Computed values

LaZrCo2Pb2 (P-3m1) | r²SCAN | cell volume per atom: 21.8 Å3/atom
In2B2N3As (Pmm2) | LDA | cell volume per atom: 12.9 Å3/atom
BeZnO2 (I-42d), (100) plane strained biaxially by +1% | GGA-PBEsol | cell volume per atom: 9.0 Å3/atom
Sc2ZrN3 (Immm) | r²SCAN+SOC | cell volume per atom: 11.6 Å3/atom
IrPdCuAl (F-43m), -0.5% uniaxial deformation along [110] | r²SCAN | cell volume per atom: 13.3 Å3/atom
cubic Y2O3 (Ia-3) | GGA-PBEsol | cell volume per atom: 14.7 Å3/atom [experimental value: volume = 14.89 Å³/atom (diffraction)]
CoAu5 (Cmmm) | HISS (remark: not the ground state) | cell volume per atom: 16.9 Å3/atom
SrMgAuSi2 (I-4m2) | GGA-PBEsol | cell volume per atom: 20.0 Å3/atom
InGa2N2As (P3m1) | vdW-DF-cx | cell volume per atom: 16.7 Å3/atom
TiMoTe4 (P-6m2) | rVV10 | cell volume per atom: 27.4 Å3/atom
PtSSe (P3m1) | r²SCAN+D3(BJ) | cell volume per atom: 19.7 Å3/atom
Hg3ZnTe4 (Pm), -2.4% uniaxial strain along [100] | Stillinger-Weber (force field) | cell volume per atom: 32.0 Å3/atom
Zr2TiSSe5 (Cm), at 2 GPa | r²SCAN+D3(BJ) | cell volume per atom: 22.7 Å3/atom
TaIrCuAl (F-43m) | r²SCAN | cell volume per atom: 14.6 Å3/atom
CsYS2 (P6_3/mmc) | r²SCAN | cell volume per atom: 29.1 Å3/atom
SrAg2Al (R-3m) | r²SCAN | cell volume per atom: 24.7 Å3/atom